First-principles data

crystal	space group	case	theory	computed largest gap near EF [eV]	computed energy separation between the highest filled and lowest empty states [eV]	experiment
Ba₄N₂FBr	#166	As_N defect, 1 out of 8	evGW0@r²SCAN	1.794	1.794	-
Sc₂Ga₃AlN₆	#10	V_Sc× defect, 24-atom supercell	HSE06	1.407	0.000	-
InGa₅P₄As₂	#21	V_Ga× defect (site 2 of 3), 24-atom supercell	r²SCAN	1.182	0.000	-
Zn₂NBr	#33	P_N defect, 1 out of 8	HSE06	2.802	2.802	undoped Zn2NBr (Pna21): band gap 3.28 eV